* NbTeBr3 [P2/c]: mBEEF calculated largest energy gap near the Fermi level 0.976 eV, calculated energy gap between occupied and unoccupied states 0.976 eV
* Nb12Al3Sn [Pmmm], neutral Nb-on-Al antisite (site 2 of 2), 32-atom cell: DFT-r2SCAN average displacement of first-nearest-neighbor atoms away from the defect site 0.041 angstrom, maximum atomic displacement in the host lattice 0.079 angstrom
* CoCr2Te4, (001) film, about 12 Å thick (on the ordered crystal's own axes): MVS net magnetization 1.1 μB/atom
* (001) Mg$_4$CuGa surface [C2/c], slab thickness = 4.8 Å: DFT-PBEsol workfunction 3.5 eV
* PbSnSe$_2$ [R$\bar{3}$m], bromine at the selenium position ($\mathrm{Br_{Se}}$) (next to 6 Pb), 1 of 16 replaced: DFT-r2SCAN a 4.325 angstrom, lattice parameter c 42.48 angstrom, average bond length at the dopant site (6 nearest neighbors) 3.216 angstrom, relative change in volume per atom 1.021 %
* CdHgC$_4$N$_4$S$_4$ [I$\bar{4}$], phosphorus at the sulfur position ($\mathrm{P_{S}}$), 8.33% P doping: DD-RSH-CAM (remark: doubtful) calculated largest energy gap near the Fermi level 3.263 eV [measured: undoped CdHgC4N4S4 (I-4): band gap = 3.27 eV]
* HfTa$_3$Mn$_8$ [P3m1]: MACE-MPA-0 (machine-learned potential) E$_f$ -0.3 eV per atom
* Hf$_3$Ta$_4$C$_7$ [P1]: r²SCAN+D3(BJ)-ATM density of states within about 0.4 eV of the Fermi energy 0.244 states/eV per atom
* In$_2$AlN$_2$P [Pm], silicon at the phosphorus position ($\mathrm{Si_{P}}$) (next to 4 In), 1 of 4 replaced: DFT-HSE06 density of states within about 0.4 eV of the Fermi energy 0.055 states/eV per atom
* orthorhombic CaTiO3 [Pnma], Mo substituting for Ti, 12.5% Mo: DFT-r2SCAN net μ$_{spin}$ per cell 2 μ_B
* Fe$_3$Ir [P4/mmm]: DFT (LDA) density of states within about 0.4 eV of the Fermi energy 0.990 states/eV per atom, spin polarization near E$_F$ -7.49 %, largest local spin magnetic moment μ$_{spin}$ 2.568 μ_B
* (001) PtBiSe surface [P2$_1$3], slab thickness = 6.4 Å: DFT-r2SCAN conduction band minimum below the vacuum level 4.3 eV
* (11$\bar{2}$0) CaHgBr$_2$ surface [R$\bar{3}$m], slab thickness = 8.3 Å: DFT-r2SCAN ionization potential (IP) 5.2 eV
* GeSSe [P2$_1$/c]: HSE06+BSE E$_B$ of the lowest-lying direct exciton 0.578 eV, n(589 nm) with excitonic effects 2.580
* Ba$_2$SiS$_4$ [P2$_1$/m]: DFT-HSE06 calculated largest energy gap near the Fermi level 4.173 eV, calculated energy gap between occupied and unoccupied states 4.173 eV
* (100) CaRh$_2$Al$_2$ surface [P4/nmm], slab thickness = 8.5 Å: TASK calculated electronic band gap 0.0 eV
* Ni$_2$Cu$_3$Al$_4$In [Cm]: DFT-HSE06 (remark: doubtful: it includes the strain energy of another functional's geometry) energy relative to the composition-weighted average of Ni$_2$Cu$_3$Al$_5$ and Ni$_2$Cu$_3$In$_5$ in their Cm forms 52.95 meV per atom
* (100) YPt$_2$GaGe surface [P4/nmm], slab thickness = 4.1 Å: HISS (remark: doubtful: it includes the strain energy of another functional's geometry) surface energy σ 1.2 J/m^2
* Mg$_3$RuRh$_2$Sn$_3$ [P$\bar{6}$2m]: DFT-HSE06 calculated electronic band gap 0.0 eV
* (11$\bar{2}$0) Ca$_2$NH surface [R$\bar{3}$m], slab thickness = 14.1 Å: HISS calculated direct band gap 2.236 eV
* TiSnPtS$_6$ [Cm], two-dimensional structure, layer number N = 1: DFT-HSE06 ionization potential (IP) 6.8 eV
* TiCu$_2$Ga [Fm$\bar{3}$m], platinum at the copper position ($\mathrm{Pt_{Cu}}$), 1 of 16 replaced: DFT-PBEsol density of states within about 0.4 eV of the Fermi energy 0.416 states/eV per atom
* (110) RuPdAs surface [F$\bar{4}$3m], slab thickness = 12.1 Å: DFT-HSE06 (remark: doubtful: it includes the strain energy of another functional's geometry) surface energy σ 1.5 J/m^2
* Ti10B5CSi4 [Pm]: DFT-r2SCAN E$_f$ -0.6 eV per atom
* CsLi$_2$BaBr$_5$ [P4/mmm], selenium at the bromine position ($\mathrm{Se_{Br}}$) (6-fold site), 1 of 20 replaced: DFT-r2SCAN substitution energy 3.0 eV
* (110) MnRh$_2$Ga surface [Fm$\bar{3}$m], slab thickness = 8.4 Å: DFT-r2SCAN net magnetization 1.2 μB/atom
* HfZr$_2$Se$_3$Te$_3$ [Cm], two-dimensional structure, thickness of 2 layers: optB86b-vdW workfunction 5.1 eV
* Sc3InO [R-3m], N substituting for O, 1 in 7: optPBE-vdW density of states within about 0.4 eV of the Fermi energy 0.678 states/eV per atom
* Hf$_2$GaAs$_3$ [P$\bar{4}$m2]: r²SCAN+SOC density of states within about 0.4 eV of the Fermi energy 0.331 states/eV per atom
* Ca2Ta2O7 [Fd-3m], Sb substituting for Ca, 1 in 8: DFT-r2SCAN a 10.45 angstrom, average bond length at the dopant site (2 nearest neighbors) 2.198 angstrom, relative change in volume per atom 0.583 %
* (110) D03 Ta$_3$W surface [Fm$\bar{3}$m], slab thickness = 9.2 Å: r²SCAN+SOC workfunction 4.8 eV
* Ga2Al10As3P5Sb4 [Cm]: PET-MAD-S 1.6 (machine-learned potential) VRH shear modulus G 36.60 GPa, Hill-averaged Young's modulus 92.48 GPa, highest Γ-point phonon frequency of the simulation cell 439.9 cm-1, energy relative to the composition-weighted average of GaAl$_5$As$_4$Sb$_2$ and GaAl$_5$P$_4$Sb$_2$ in their P3m1 forms 5.726 meV per atom, Poisson's ratio (Voigt–Reuss–Hill average) 0.263, estimated Vickers hardness (empirical correlation) 5.527 GPa